Simulation summary

| compound | symmetry | system | measured | method | volume [A^3/atom] |
|---|---|---|---|---|---|
| Ca6As3P | Cm | - | - | GGA-PBEsol | 26.8 |
| cubic RhZrLiSi | F$\bar{4}$3m | - | - | GGA-PBEsol | 14.4 |
| SrAuAs | P-6m2 | -2.4% biaxial strain in the (0001) plane | - | TM | 23.6 |
| tetragonal ZnMnAgAsTe$_4$ | I$\bar{4}$ | - | - | r²SCAN | 31.8 |
| tetragonal β-bismuth sesquioxide | - | under uniaxial strain of -0.5% in the [110] direction | unstrained Bi2O3 (P-421c): volume 16.91 Å³/atom (diffraction) | MACE-MPA-0+D3(BJ) (machine-learned potential) | 17.3 |
| rhombohedral Mo$_4$Ta$_3$ | R3m | - | - | r²SCAN | 16.6 |
| tetragonal PtRhScMg | P4$_2$/mmc | - | - | r²SCAN | 16.0 |
| monoclinic Cr$_5$Te$_6$Se$_2$ | C2/m | - | - | MACE-MPA-0 (machine-learned potential) | 25.1 |
| rhombohedral InLi$_2$CuF$_6$ | R3 | - | - | SevenNet-0 (machine-learned potential) | 11.9 |
| Mg2Hf2Zr | I4/mmm | - | - | r²SCAN | 22.3 |
| orthorhombic PdNiRh$_4$Zr$_2$ | Cmmm | - | - | GGA-PBEsol | 14.7 |
| VCd3 | Pm-3m | - | - | MACE-MPA-0 (machine-learned potential) | 19.8 |
| monoclinic Al$_4$Ga$_2$P$_5$As | Cm | - | - | r²SCAN | 20.8 |
| trigonal CdGeTeO$_6$ | P$\bar{3}$1m | - | - | r²SCAN+D3(BJ) | 12.4 |
| orthorhombic Ag$_2$AsOF$_5$ | Imm2 | +1% equibiaxial strain in (001) | - | SevenNet-l3i5 (machine-learned potential) | 18.5 |
| Nb12MoW3 | I4/mmm | +0.5% biaxial strain in the (001) plane | - | MACE-MPA-0 (machine-learned potential) | 17.7 |
| trigonal V$_2$Ta$_2$NiCo$_6$ | P3m1 | -1.5% equibiaxial strain in (0001) | - | GGA-PBEsol | 11.9 |
| monoclinic Ni$_3$PdZr$_3$P$_4$ | Pm | - | - | r²SCAN | 15.2 |
| tetragonal InCoMn$_2$N | P4/mmm | - | - | GGA-PBEsol | 11.2 |
| tetragonal Cs$_2$SeCl$_2$Br$_4$ | I4/mmm | - | - | r²SCAN0 | 33.8 |
| ScPO4 | Cmcm | - | ScPO4 (I41/amd): volume 10.50 Å³/atom (diffraction) | r²SCAN | 11.8 |
| trigonal AgYTe$_2$ | P$\bar{3}$m1 | - | - | GGA-PBEsol | 27.2 |
| CdHg2S2Se | R3m | - | - | Stillinger-Weber (force field) | 25.9 |
| rhombohedral Ga$_2$SeS | R3m | R3m ordered phase, 33% dissimilar pairs | - | HSE06+D3 | 23.6 |